DFT results

Formula & Space group & Method & Heat of formation [eV per atom] & lab value \\
\hline
BaSrHgGe & F-43m & r²SCAN & -0.64 & - \\
Hf4TaN4 & I4/m & r²SCAN & -1.63 & - \\
CuB4S5 & C2/m & r²SCAN & -0.39 & - \\
ordered PbTe0.5Se0.25S0.25 & R-3m & r2SCAN+rVV10 & -0.56 & - \\
MgTi4C4O & I4/mmm & r²SCAN & -1.27 & - \\
A15 Nb3Al & Pm-3n & r²SCAN & -0.22 & formation enthalpy = -77 kJ/mol (powder, 298 K, Knudsen effusion vapour pressure) \\
TiV2B4 & Immm & r²SCAN & -0.98 & - \\
MoO3 & R-3c & r²SCAN & -1.96 & MoO3 (molybdite, Pnma): formation enthalpy = -745.2 kJ/mol (298.15 K) \\
ordered BaSb1.5As0.5 & Pm & r2SCAN+rVV10 & -0.89 & - \\
MgSi2H2Br2 & R-3m & r2SCAN+rVV10 & -0.70 & - \\
LaSb2O & Pmn21 & r²SCAN & -1.74 & - \\
AuO & Pbcn & r²SCAN & -0.11 & - \\
KIn4(PF6)4I & I4 & r2SCAN+rVV10 & -2.61 & - \\
Ga2AlN3 & P3m1 & r²SCAN & -0.96 & - \\
K4Al4Sn19 & I-43m & r2SCAN+rVV10 & -0.17 & - \\
PbNi2F6 & P-31m & r2SCAN+U & -2.39 & - \\
Sr3Zr2Ti(BO3)6 & P-1 & r²SCAN & -3.13 & - \\
Pt2ZrSe4 & I41/a & r2SCAN+rVV10 & -0.82 & - \\
YZn2Ga & Cmcm & r²SCAN & -0.52 & - \\
LaHS & P-6m2 & r²SCAN & -1.81 & - \\
Na2CaCrRe2B6P12 & Cm & HSE & -0.43 & - \\
Hf4N3 & I-43m & r²SCAN & -1.63 & - \\
LiNiCr(PO4)2 & Pmn21 & r2SCAN+U & -2.34 & - \\
La3Cu3BiAs3 & R3c & r²SCAN & -0.95 & - \\
trigonal PtBi2 & P31m & r2SCAN+D4 & -0.22 & - \\
LiBaN & P42/mmc & r2SCAN+rVV10 & -0.53 & - \\
tellurite (TeO2) & - & r²SCAN & -1.02 & formation enthalpy = -77.1 kcal/mol (tellurite) \\
VWCl6 & P-31m & r2SCAN+U+rVV10 & -1.24 & - \\
Pb4MgSe5 & I4 & r2SCAN+rVV10 & -0.80 & - \\
TlIn2I3 & P-3m1 & r2SCAN+rVV10 & -0.55 & - \\
LiSm3SiTe3S4 & P63 & r²SCAN & -1.61 & - \\
LiCu2Sn & Fm-3m & r²SCAN & -0.14 & - \\